B3LYP gives monoclinic BaTe$_{4}$O$_{9}$ (C2/c) an electronic dielectric constant of 3.66.
optB88-vdW gives rock-salt barium selenide a length of lattice vector a of 6.620 Å. In experiments on BaSe (Fm-3m), a = 6.6 Å.